First-principles data

Task: estimate the r²SCAN result for KCa2Ta3O10 in P21.
Answer: formation energy -3.18 eV/atom

Q: What does RPBE give for Pa2ZrN3 in Immm (remark: −2.00 eV on another face)?
A: The adsorption energy of N by RPBE is -2.58 eV.

Q: What does r2SCAN+rVV10 give for Bi₂B₃Br₃(113) in P1?
A: The surface energy is 0.20 J/m2.

Q: What does r²SCAN give for barium metasilicate (BaSiO₃) in P6₃/mmc?
A: The magnetic moment is 0.00 μB/atom.

Q: What does r²SCAN give for Hf₂ZrNi₂(001) in C2/m (spin polarisation off)?
A: The surface energy is 1.87 J/m2.

Q: What does r²SCAN give for the (10-10) surface of Sr4Ga6O12(O2) in R3?
A: The surface energy is 1.11 J/m2.

Task: estimate the r²SCAN result for Pd₉Zn₉Si₂ in I4mm.
Answer: density 9.38 g/cm³, energy above competing phases 34 meV/atom, cohesive energy 3.48 eV/atom and states at Fermi level 0.30 per eV per atom

Task: estimate the r²SCAN result for Heᵢ in LaYZr₂S₆ in P2₁/m.
Answer: binding energy of one added He atom -0.60 eV, volume that one added He atom takes up 3.7 Å³ and change of the cell's net moment with one He atom added 0.00 μB

Task: estimate the r²SCAN result for NaTh2S3 in R-3m (remark: the magnetic order is undecided).
Answer: magnetic moment 0.00 μB/atom

Q: What does r²SCAN give for VP₂O₇ in P-1?
A: The theoretical band gap is 0.49 eV.

Q: What does r2SCAN+rVV10 give for KBeAs(0001) in P6₃/mmc (remark: may be polar)?
A: The surface energy is 1.14 J/m2.

Task: estimate the r²SCAN result for the (111) face of calcium hexaboride (CaB₆) in Pm-3m.
Answer: work function 4.65 eV
In the lab, CaB6 (Pm-3m) shows a work function of 2.86 eV (Richardson constant 2.6 A/cm2K2).

Q: What does HSE06 give for ordered NaSn₀.₅Ge₀.₅P in Pmn2₁?
A: The theoretical band gap is 1.00 eV.

Task: estimate the r²SCAN result for NaNi₆In₁₃ in I-4m2.
Answer: volume 19.5 Å³/atom

Task: estimate the r²SCAN result for α-titanium monoxide.
Answer: elongation of the equilibrium shape 1.03, flatness of the equilibrium shape 1.01, share of the equilibrium shape on its main form of face 26 %, mean surface energy of the equilibrium shape 1.46 J/m² and formation energy of a 5 nm particle -2.613 eV per atom

Task: estimate the r²SCAN result for AlB2-type magnesium diboride in P6/mmm.
Answer: shear modulus 128 GPa and Young's modulus 300 GPa
In the lab, it shows a shear modulus of 115.6 GPa (polycrystal, 295 K, resonant ultrasound spectroscopy) and a Young's modulus of 273.5 GPa (ceramic, resonant ultrasound spectroscopy).

Task: estimate the HSE06+D3 result for Li₉CuIn₄F₂₄ in R-3.
Answer: formation energy -2.70 eV/atom

Task: estimate the r²SCAN result for NaGaSi₂O₆ in C2/c.
Answer: volume 10.4 Å³/atom
As measured, it has a volume of 10.44 Å³/atom (296 K, diffraction).

Task: estimate the HSE06 result for Ca₂HfO₄ in Pbca.
Answer: volume 13.8 Å³/atom

Task: estimate the r²SCAN result for Zr4Rh2B11 in R-3m.
Answer: formation energy -0.77 eV/atom

Task: estimate the r²SCAN result for PbTcO₃(114) in I4/mcm (on: cation).
Answer: adsorption energy of CO on a metal or metalloid ion -1.30 eV, adsorption energy of H2O on a metal or metalloid ion -0.84 eV and adsorption energy of CO on a metal or metalloid ion less that of H2O -0.46 eV

Q: What does HSE06 give for SrCa3Se4 in P-3m1?
A: The theoretical band gap is 3.17 eV.

Q: What does r2SCAN+rVV10 give for the (150) surface of AsTe5 in Cmmm?
A: The work function is 4.72 eV.

Task: estimate the r²SCAN result for MnScTi2O6 in R3.
Answer: density 4.46 g/cm³, energy above competing phases 46 meV/atom and cohesive energy 6.49 eV/atom